r²SCAN run on Cu5IrLa3 (P-6m2, No. 187), (11-26) face finished: work function = 3.06 eV
r²SCAN run on Zn7La8C8Sb (Cm, No. 8) finished: density = 5.98 g/cm³, energy above competing phases = 39 meV/atom, cohesive energy = 4.80 eV/atom, states at Fermi level = 0.64 per eV per atom
r²SCAN+U run on Ti3Fe7O15 (P-1, No. 2) finished: bulk modulus = 194 GPa
r²SCAN+rVV10 run on Rb3K3Zn4Sn3Se13 (R3m), (0001) surface finished: surface energy = 0.27 J/m2
rev-vdW-DF2 run on tetradymite (Bi2Te2S) finished: volume = 31.8 Å³/atom; vs expt.: volume = 32.29 Å³/atom (diffraction)
r²SCAN run on Ag5MgSr (I-4m2, No. 119) finished: shear modulus = 22 GPa, Young's modulus = 59 GPa
r²SCAN run on Pr2HgSi2 (P4/mbm), (221) surface finished: surface energy = 1.04 J/m2
HSE06 run on Zn3Mg2SeS4 (I-4m2, No. 119) finished: calculated band gap = 3.30 eV
r²SCAN+U run on V2CuO6 (P-1, No. 2) finished: volume = 12.2 Å³/atom
r²SCAN run on AlFeTb (Amm2, No. 38), (102) face finished: surface energy = 1.46 J/m2
r²SCAN run on HfNi4P2 (P42/mnm), (221) surface, no spin finished: surface energy = 1.88 J/m2
r²SCAN run on SrGeSe2 (P21/c, No. 14), (100) face finished: surface energy = 0.31 J/m2